[PBEsol] Cs2TiCl6 (Fm-3m): average volume per atom = 29.1 Å³ per atom [expt.: volume 29.64 Å³/atom (diffraction)]
[r²SCAN+D3(BJ)] monoclinic ZrSn2S6 (C2/m), 2D form, thickness of 2 layers: effective mass of electrons = 1.07 m_e